DFT-PBEsol predicts that rhombohedral Be$_{2}$Zn$_{3}$S$_{3}$Se$_{2}$ (R3m) ((0001) plane strained biaxially by -1.5%) has a theoretical direct band gap of 1.899 eV. TPSS predicts that monoclinic Sn$_{2}$Ge$_{2}$SeTe$_{3}$ (Cm) has a theoretical direct band gap of 0.504 eV. optB86b-vdW gives Ba3SnTi2O9 (Cmmm) a theoretical direct band gap of 2.378 eV. HSE06@PBE gives tetragonal GeZrO$_{3}$ (I4/m) (P = 0.5 GPa) a theoretical direct band gap of 2.947 eV. rSCAN predicts that tetragonal YAlN$_{2}$ (P4/mmm) has a theoretical direct band gap of 0.926 eV. HSEsol gives tetragonal strontium magnesium molybdenum oxide (I4/m) (-2.4% strain applied along the [100] axis) a theoretical direct band gap of 3.598 eV. As measured, unstrained Sr2MgMoO6 (I4/m) has a band gap of 2.7 eV (powder, diffuse reflectance). rev-vdW-DF2 gives tetragonal SrSnBr$_{4}$ (P4/nmm) a theoretical direct band gap of 2.744 eV. DFT-PBEsol predicts that a 2D sheet of BiSbSe$_{3}$ has a theoretical direct band gap of 1.020 eV. r²SCAN+D3(BJ) predicts that HfPtSe4 (P2/m) (-0.5% biaxial strain in the (100) plane) has a theoretical direct band gap of 0.759 eV. HSE06@PBE gives orthorhombic AlBN$_{2}$ (Amm2) a theoretical direct band gap of 4.464 eV. HSE06@PBE gives 1T-SnSSe ((0001) plane strained biaxially by -0.75%) a theoretical direct band gap of 2.076 eV. rSCAN predicts that CsCl (Fm-3m) (on the lattice of RbCl) has a theoretical direct band gap of 5.482 eV. When unstrained CsCl (Pm-3m) is measured, the band gap is 8.3 eV. r²SCAN+D3(BJ) gives tetragonal K$_{2}$Na$_{2}$OI$_{2}$ (I4/mmm) ((001) plane strained biaxially by +1.2%) a theoretical direct band gap of 1.980 eV. DFT-PBEsol gives a 2D sheet of HfZrSe$_{4}$ (uniaxial strain of -3% parallel to the shortest primitive vector) (remark: doubtful: the gap is so narrow that the bands may be crossed or inverted) a theoretical direct band gap of 0.037 eV. DFT-r2SCAN gives tetragonal Ag$_{5}$Cl$_{4}$Br (I4/mmm) a theoretical direct band gap of 2.729 eV. DFT-HSE06 predicts that trigonal Mg$_{2}$SSe (P3m1) has a theoretical direct band gap of 3.758 eV. rSCAN gives rock salt scandium(III) nitride a theoretical direct band gap of 1.321 eV. In the lab, it shows a smallest direct gap of 2.1 eV (rock-salt). DFT-PBEsol gives orthorhombic Si$_{2}$GeO$_{6}$ (C222) a theoretical direct band gap of 4.708 eV. DFT (LDA) predicts that hexagonal CdSnS$_{2}$ (P$\bar{6}$m2) has a theoretical direct band gap of 0.339 eV. AM05 gives tetragonal Sc$_{3}$InAl$_{2}$N$_{6}$ (P4mm) ((001) plane strained biaxially by +0.8%) a theoretical direct band gap of 0.360 eV. DFT-PBE predicts that hexagonal silicon(IV) oxide (P6$_{5}$22) (+1.5% strain applied along the [0001] axis) has a theoretical direct band gap of 5.763 eV. Experiment gives unstrained SiO2 (P42/mnm) an optical gap of 8.75 eV (single crystal, 290 K, optical absorption threshold). DFT-HSE06 predicts that 4H-SiC (P63mc) (-2% uniaxial strain along [0001]) has a theoretical direct band gap of 4.459 eV. As measured, unstrained SiC (cubic, F-43m) has a smallest direct gap of 6.0 eV (300 K). HSE06@PBE gives HfBaSi₃O₉ (P6̄c2) (+1.6% biaxial strain in (0001), no Poisson relaxation) a theoretical direct band gap of 6.476 eV. DFT-HSE06 gives tetragonal Ba$_{2}$CaTeO$_{6}$ (I4/m) a theoretical direct band gap of 4.805 eV. DFT-PBE predicts that SnGeO4 (Cmmm) (+4.5% uniaxial strain along [100], other dimensions held) has a theoretical direct band gap of 0.490 eV. HSE06@PBE gives monoclinic Cd$_{4}$Te$_{3}$S (Cm) a theoretical direct band gap of 1.049 eV. DFT-PBE gives monoclinic zinc metasilicate (C2/m) a theoretical direct band gap of 2.701 eV. DFT-HSE06 predicts that trigonal InGa$_{2}$P$_{2}$As (P3m1) (P = 4 GPa) has a theoretical direct band gap of 1.348 eV. PBE0@PBE predicts that a 2D sheet of AuAlSe$_{2}$ (under an in-plane biaxial strain of +3%) has a theoretical direct band gap of 2.160 eV. DFT-r2SCAN predicts that MgTa2O6 (P42/mnm) has a theoretical direct band gap of 3.395 eV. In experiments on it, the optical gap is 4.28 eV (at an unstated temperature, from the absorption edge in transmission, on a single crystal). DFT-PBEsol gives monoclinic TaVO$_{5}$ (Pm) (P = 3 GPa) a theoretical direct band gap of 1.284 eV. DFT-PBEsol predicts that monoclinic Sc$_{3}$InB$_{2}$N$_{6}$ (C2) has a theoretical direct band gap of 0.955 eV.